{"formula": "GeBi2Te4", "sg": "R-3m", "xc": "r2SCAN+rVV10", "computed smallest direct gap [eV]": 0.763, "lab value": "band gap 0.2 eV"}
{"formula": "graphite (C)", "sg": "P63/mmc", "case": "sheet, 2 layers", "xc": "rev-vdW-DF2", "cleavage energy [J/m²]": 0.4}
{"formula": "Bi2InSbTe6", "sg": "Cm", "case": "2D slab, 1 layer", "xc": "DFT-HSE06", "computed band gap [eV]": 1.0}
{"formula": "Ir2Rh3NiAl6", "sg": "Pmmm", "xc": "DFT-r2SCAN", "density of states within about 0.4 eV of the Fermi level [states/eV per atom]": 0.351}